According to GGA-PBEsol, zirconium silicate (ZrSiO4) (Cmmm) (under 5 GPa pressure) has an atomic volume of 10.1 Å3/atom. As measured, ZrSiO4 (I41/amd) at ambient pressure has a volume of 10.91 Å³/atom (diffraction).
According to GGA-PBEsol, NiCu9 (P-6m2) (-1% uniaxial strain along [11-20]) has a lattice parameter a of 2.505 Å, a c-axis lattice parameter of 20.74 Å, a density of 9.357 g/cm^3, a mean nearest-neighbor separation of 2.479 Å, a shortest center-to-vertex distance in the Ni coordination polyhedron of 2.479 Å and a maximum distance from Ni to its first-shell neighbors of 2.505 Å.
According to GGA-PBEsol, strontium aluminum tantalate (Sr2AlTaO6) (R-3) (remark: without LO-TO splitting) has a maximum zone-center phonon frequency (no LO-TO splitting) of 858 cm^-1.
According to vdW-DF-cx, a 2D sheet of titanium diselenide (TiSe2) has a D(E) averaged from about 0.2 eV below to about 0.2 eV above E_F of 0.255 states/eV per atom.
According to GGA-PBE, Nb3TaN4 (C2) (strained +0.75% in shear between [100] and [001]) (remark: doubtful: the k-points may have missed a band edge, or a crossing of bands) has an electron effective mass of 0.49 m_e.
According to SevenNet-0 (machine-learned potential), LiMgAlF6 (P-31c) has a c44 of 58.35 GPa, a Poisson's ratio (Hill) of 0.246, a polycrystalline P-wave velocity of 6.832 km/s, a polycrystalline transverse sound velocity of 3.967 km/s and a Debye temperature from elastic constants of 603.2 K.
According to GGA-PBEsol, ZnCdS2 (P3m1) (+3% isotropic strain within the (10-10) plane) has an atomic volume of 22.6 Å3/atom.
According to PET-OMat-S (machine-learned potential), Mo5Al3 (I4/mcm) has a c44 of 70.94 GPa, a Poisson's ratio (Hill) of 0.286, a polycrystalline P-wave velocity of 6.392 km/s, a polycrystalline transverse sound velocity of 3.499 km/s and a Debye temperature from elastic constants of 466.7 K.
According to GGA-PBEsol, InGa5Sb2As4 (Pm) has a ΔH_f of -0.19 eV atom⁻¹.
At the HSE06@PBE level, cubic spinel cadmium indate shows a calculated band gap of 2.45 eV.
At the GGA-PBEsol level, magnesium metastannate (MgSnO3) (R32) (under 5 GPa pressure) shows a calculated min. direct gap of 2.573 eV.
At the PBE+D3(BJ) level, TiHf3S3Se5 (P3m1) shows a ΔH_f of -1.41 eV atom⁻¹.
According to Stillinger-Weber (force field), Zn6SeTe5 (P3m1) has a B_0 of 59 GPa.
According to GGA-PBEsol, niobium phosphide (NbP) (P-6m2) has a lowest zone-center optical phonon frequency (negative if imaginary) of 344.9 cm^-1.
At the GGA-PBEsol level, NiC3P4 (I-42m) shows an atomic volume of 11.2 Å3/atom.
At the GGA-PBEsol level, ZrHfGe2O8 (Pmmm) (+2% isotropic strain within the (001) plane) shows an electron effective mass of 0.22 m_e.
At the LDA level, ZrVS4 (P-3m1) shows a D(E) averaged from about 0.4 eV below to about 0.4 eV above E_F of 0.474 states/eV per atom, a near-E_F spin polarization of 50.82 % and a largest local spin magnetic moment μ_spin of 0.969 μB.
According to GGA-PBE, cubic gallium phosphide ((001)-plane biaxial strain: -3%, cell clamped out of plane) (remark: without LO-TO splitting) has a maximum zone-center phonon frequency (no LO-TO splitting) of 372 cm^-1. Experimentally, unstrained GaP (zinc blende, F-43m) has a highest zone-centre phonon of 367 cm⁻¹ (Raman spectroscopy).
At the PET-OMat-S (machine-learned potential) level, Be3Cd3S5Se (Cm) shows a lowest zone-center optical phonon frequency (negative if imaginary) of 39.74 cm^-1.
According to GGA-PBEsol, defect chalcopyrite mercury thiogallate (uniaxial strain ε = +1% along [001]) has an average lateral strain of -0.383 %.
According to GGA-PBEsol, Nb4Ta2HfN7 (C2/m) has a D(E) averaged from about 0.4 eV below to about 0.4 eV above E_F of 0.375 states/eV per atom.
According to revPBE, a 2D sheet of SnZrTe4 (-2% in-plane biaxial strain) (remark: doubtful) has a D(E) averaged from about 0.2 eV below to about 0.2 eV above E_F of 0.341 states/eV per atom.
According to MACE-MPA-0 (machine-learned potential), ZrSnSr2O6 (I4/m) has a ΔH_f of -2.90 eV atom⁻¹.
At the PET-OMat-S (machine-learned potential) level, IrCo2Si6 (P-3m1) shows a B_0 of 142 GPa.